Simulation summary

According to SOGGA, TaV2WC4 (Pmm2) has a calculated Eg of 0.00 eV.
At the HISS level, Sn8CuCo (C222) shows a calculated Eg of 0.00 eV.
According to HSE06, LaTi2Si2N (I4/mmm) (on the lattice of LaRu2Si2N) has a calculated Eg of 0.00 eV.
At the MS2 level, MoWO6 (R3m) shows a calculated Eg of 2.38 eV.
According to HSE06, CaZn4Se4Te (Imm2) (+1.5% shear strain between [100] and [010]) has a calculated Eg of 2.01 eV.
At the HSE06 level, PtAl (Pnma) shows a calculated Eg of 0.00 eV. In the lab, PtAl (cubic chiral B20 (FeSi type), P213) shows a band gap of 0 eV (metallic, no gap).
At the HSE06 level, Li2Mg2TlGaO6 (C2) (+1.5% biaxial strain in the (001) plane, other dimensions held) shows a calculated Eg of 2.96 eV.
According to HSE06, Si (C2/m) (under biaxial strain of +4.5% in the (001) plane) has a calculated Eg of 0.51 eV. Measurements on unstrained Si (cubic, Fd-3m) find a band gap of 1.12 eV (298 K).
According to HSE06, Rb6OTe2 (Fm-3m) (lattice parameters set to Cs6OTe2 values) has a calculated Eg of 1.83 eV.
At the LDA level, ZnCaSbH (P3m1) shows a calculated Eg of 0.92 eV.
At the HSE06 level, Nb3Zr5 (P4/mmm) shows a calculated Eg of 0.00 eV.
At the HSE12s+SOC level, RhAg2CsF6 (R-3) (uniaxially strained by +1.6% along [11-20]) shows a calculated Eg of 4.47 eV.
According to HSE06, TiZnCs2Te4 (I-42m) has a calculated Eg of 2.18 eV.
According to LDA, Al2InP2As (P3m1) has a calculated Eg of 0.70 eV.
At the HSE06 level, scheelite SrWO4 (I41/a) (+0.8% uniaxial strain along [110]) shows a calculated Eg of 6.05 eV.
According to WC, AlGa5N6 (C222) has a calculated Eg of 2.19 eV.
According to HSE06, AlIn4Sb3P2 (Cm) has a calculated Eg of 0.73 eV.
According to LDA, Cd2MgSTe2 (I-4m2) has a calculated Eg of 1.07 eV.
According to HSE06, cinnabar-type CdTe (under biaxial strain of +2.4% in the (10-10) plane) has a calculated Eg of 0.88 eV. In the lab, unstrained CdTe (F-43m) shows a band gap of 1.45 eV (298 K).
At the HSE12s level, Ir5Mo (Cmmm) (pressure: 16 GPa) shows a calculated Eg of 0.00 eV.
According to HSE12s, Zn2PdNiAs2 (P-4m2) (uniaxially strained by +0.75% along [100]) has a calculated Eg of 0.00 eV.
At the M06 level, akimotoite (MgSiO3) shows a calculated Eg of 9.19 eV. Experiment gives MgSiO3 (enstatite, Pbca) a band gap of 8.8 eV (300 K, normal-incidence specular reflectance).
At the HSE12s level, Ga2Ti4CN (P-3m1) shows a calculated Eg of 0.00 eV.
According to HSE06, Li2Cs3Cl5 (Imm2) (lattice parameters set to Cs3Li2Br5 values) has a calculated Eg of 5.69 eV.